First-principles data

| crystal | space group | system | method | remark | result | lab value |
|---|---|---|---|---|---|---|
| MgTiIrAl | F-43m | - | DFT (PBEsol) | - | Poisson's ratio (Hill average) 0.293; longitudinal speed of sound in a polycrystal 5.668 km/s; transverse speed of sound in a polycrystal 3.069 km/s; elastic Debye temperature 414.8 K | - |
| Na3VS2Se2 | Cmm2, #35 | - | vdW-DF2 | doubtful | hole mass (harmonic mean over directions) 3.582 m_e | - |
| MgTe (magnesium telluride) | P3m1, #156 | - | r2SCAN meta-GGA | - | volume 33.8 Å³/atom | MgTe (P63mc): volume = 33.00 Å³/atom (diffraction) |
| WPt2 | Immm | at 12 GPa | rev-vdW-DF2 | - | density of states within about 0.2 eV of the Fermi level 0.536 states/eV per atom; mean Fermi velocity 5.871 10⁵ m/s | - |
| strontium palladium aluminum germanide (Sr3PdAl3Ge2) | P-62m, #189 | - | MACE-MPA-0 (machine-learned potential) | without LO-TO splitting | top optical phonon 233 cm-1 | - |
| intermetallic Au2ZrAl | P4/mmm, #123 | - | optB88-vdW | doubtful | density of states within about 0.2 eV of the Fermi level 0.643 states/eV per atom; mean Fermi velocity 5.611 10⁵ m/s | - |
| Ta4CN3 | Cmm2, #35 | - | revTPSS | - | density of states within about 0.2 eV of the Fermi level 0.415 states/eV per atom | - |
| Zr3PdPt2Zn3In3 | Imm2, #44 | - | HSE06 hybrid DFT | - | calculated band gap 0.00 eV | - |
| ordered W0.5Mo0.5O2 | Imm2, #44 | - | PBEsol+DMFT | - | largest lasting moment of a d shell in the paramagnet 0.360 μB; largest instantaneous moment of a d shell 1.677 μB; mass enhancement of the quasiparticles 1.247 | - |
| H3BOF4 | P-1, #2 | pressurized to 3 GPa | PET-OMAD-S+D3(BJ) (machine-learned potential) | - | lowest optical phonon at the zone centre (negative if imaginary) 85.77 cm⁻¹ | - |
| CuSiO3 (copper(II) metasilicate) | Pmma, #51 | (001)-plane biaxial strain: +0.5% | r²SCAN+D3(BJ) | not the ground state | volume 11.3 Å³/atom | unstrained CuSiO3 (R-3): volume = 15.50 Å³/atom (diffraction) |
| Ga2STe2 | Imm2, #44 | - | HSE06 hybrid DFT | - | energy of formation -0.53 eV/atom | - |
| Pb4SSe2Te | P2/m | -1.6% biaxial strain in the (001) plane | BEEF-vdW | - | calculated band gap 0.28 eV | - |
| intermetallic Ni2TaAl3 | Cmmm, #65 | fixed Ti2TaAl3 cell | r2SCAN meta-GGA | without LO-TO splitting | top optical phonon 309 cm-1 | - |
| Cd5HgS4Te2 | P1, #1 | - | PET-MAD-S 1.6 (machine-learned potential) | - | energy of formation -0.63 eV/atom | - |
| barium zirconium sulfide (Ba6ZrS8) | Fm-3m, #225 | - | optB88-vdW | - | energy of formation -2.26 eV/atom | - |